TaV$_{7}$N$_{8}$ (Fmm2) by LDA → V/N 8.6 Å3/atom
pyrite-type copper disulfide by PET-OMat-S (machine-learned potential) → V/N 16.3 Å3/atom; vs experiment: volume 16.17 Å³/atom (diffraction)
WMoC (P3m1), uniaxial strain ε = -1.5% along [1-100] by PBEsol → V/N 12.2 Å3/atom
Pt$_{8}$Bi$_{2}$Te (P4/mmm) by PBEsol → V/N 18.1 Å3/atom
L12 LaPd3 (Pm-3m) by PBE → V/N 18.9 Å3/atom; vs experiment: volume 18.98 Å³/atom (diffraction)
Ti2HfCN2 (Imm2) by PBEsol → V/N 10.3 Å3/atom
hcp rhenium by AM05 → V/N 14.5 Å3/atom; vs experiment: volume 14.71 Å³/atom (diffraction)
ScBa$_{2}$TaO$_{6}$ (Amm2) by MACE-MPA-0 (machine-learned potential) → V/N 14.6 Å3/atom
SrPbGe$_{2}$O$_{6}$ (P4/mmm) by PBEsol → V/N 11.2 Å3/atom
ordered PbSe$_{0.5}$Te$_{0.5}$ (P-4m2) by PBE+U → V/N 44.8 Å3/atom
cubic aluminum arsenide by LDA → V/N 22.3 Å3/atom; vs experiment: volume 22.67 Å³/atom (diffraction)
PtNi$_{5}$Si$_{3}$ (Amm2), (001) biaxial strain, ε = -2.4% by PBEsol → V/N 11.4 Å3/atom
In$_{4}$SiGe$_{3}$O$_{14}$ (R-3m) by PBE → V/N 10.7 Å3/atom
Pb2TiNbO6 (Pmm2) by MACE-MPA-0 (machine-learned potential) → V/N 13.7 Å3/atom
PbSnBi$_{2}$ (R3m), under 2 GPa by LDA → V/N 29.9 Å3/atom
ordered Sb$_{2}$Se$_{1.5}$Te$_{1.5}$ (Pmn2$_{1}$), (010) biaxial strain, ε = -0.5% by PBE+D3(BJ) → V/N 28.7 Å3/atom